DFT results

With HSE06, we obtain for Si2CGe (Pmc21, #26) (-1% biaxial strain in the (100) plane) a calculated band gap of 0.00 eV.
Calculations on ordered W0.5Mo0.5Te2 (Cmm2, #35) with PBEsol+DMFT yield a calculated band gap of 0.91 eV.
With HSE06, we obtain for Ni4AgPdSn8 (C2/m) (-1% biaxial strain in the (001) plane) a calculated band gap of 0.00 eV.
Calculations on SrIrNi (Imma, #74) with HSE06 yield a calculated band gap of 0.00 eV.
Calculations on TiMo2S8 (P-3m1) (on the lattice of ZrMo2S8) with rev-vdW-DF2 yield a calculated band gap of 0.28 eV.
Calculations on monoclinic wolframite scandium niobate with HSE06 yield a calculated band gap of 5.14 eV. Experiment gives ScNbO4 (P2/c) a band gap of 4.8 eV (monoclinic wolframite-type, powder, UV-vis diffuse reflectance).
Calculations on Ba2IrRhBi2F2 (P-4m2, #115) with PBEsol+DMFT yield a calculated band gap of 0.00 eV.
Calculations on Lu2O (P-3m1, #164) with WC yield a calculated band gap of 0.00 eV.
With r²SCAN, we obtain for La2AsPO8 (I-4, #82) a calculated band gap of 5.02 eV.
Calculations on V2Sb (I4/mmm, #139) with LDA yield a calculated band gap of 0.00 eV.
Calculations on HfRhIn5 (P4/mmm, #123) with TPSS yield a calculated band gap of 0.00 eV.
With HSE06, we obtain for Lu2ScCuO6 (P-1, #2) a calculated band gap of 1.97 eV.
With DD-RSH-CAM, we obtain for O (oxygen) (P41212, #92) a calculated band gap of 10.65 eV.
Calculations on C12H6N2O2S (P21/c) (at 4 GPa) with r2SCAN+D4 yield a calculated band gap of 1.80 eV.
Calculations on CrMoP2 (P-6m2, #187) (P-6m2 order with 6% unlike pairs) with HSE06 yield a calculated band gap of 0.00 eV.
Calculations on CrRuFe2 (P4/mmm, #123) (+2.4% uniaxial strain along [110], other dimensions held) with PBEsol (remark: doubtful) yield a calculated band gap of 0.00 eV.
With r²SCAN, we obtain for Ag2P2Se7 (C2/m) a calculated band gap of 0.00 eV.
Calculations on Cd2Pb8Se3STe6 (Pm, #6) with HSE06 (remark: doubtful: the cells may differ in a second way, such as a distortion that only some of them made, so their differences needn't come from the stated change) yield a calculated band gap of 1.19 eV.
With HSEsol, we obtain for KAuSe (Cmcm) a calculated band gap of 2.69 eV.
With HSE06, we obtain for Cs2NiBi2 (Cmcm, #63) (on the lattice of Cs2PdBi2) a calculated band gap of 1.03 eV.
With HSEsol, we obtain for Mn2Co3NiAu2N (Fmm2, #42) (-0.75% biaxial strain in the (001) plane) a calculated band gap of 0.00 eV.
With HSEsol, we obtain for Gd3Pt2AuIn3 (P-62m, #189) (on the lattice of La3Pt2AuIn3) a calculated band gap of 0.00 eV.
Calculations on ζ′-Au5Sn with HSE06 yield a calculated band gap of 0.00 eV. Measurements on it find a band gap of 0 eV (a metal, no gap).
Calculations on Mg3Y3AuSi2 (P-62m, #189) with PBEsol yield a calculated band gap of 0.00 eV.
With evGW@r2SCAN, we obtain for MgC2 (magnesium acetylide) (P42/mnm, #136) (+1.5% biaxial strain in the (110) plane) a calculated band gap of 5.34 eV.
With r2SCAN+D3(BJ), we obtain for carbon dioxide phase I (at 3 GPa) a calculated band gap of 7.81 eV.
Calculations on Cd2Zn3S2Se3 (Imm2, #44) with B3LYP yield a calculated band gap of 2.05 eV.
Calculations on MgPb3S4 (C2/m, #12) with PBEsol yield a calculated band gap of 0.55 eV.
Calculations on Ag2CuAu9 (C2/m) with optB88-vdW yield a calculated band gap of 0.00 eV.
Calculations on In4SnSe8 (R3m, #160) (+1.5% uniaxial strain along [1-100]) with PBEsol yield a calculated band gap of 0.00 eV.
With AM05, we obtain for Sc4CoAg3 (P4/mmm) (+3.6% uniaxial strain along [001], other dimensions held) a calculated band gap of 0.00 eV.
With PBEsol, we obtain for TaMoRh8 (Cmmm) (-2% biaxial strain in the (001) plane) a calculated band gap of 0.00 eV.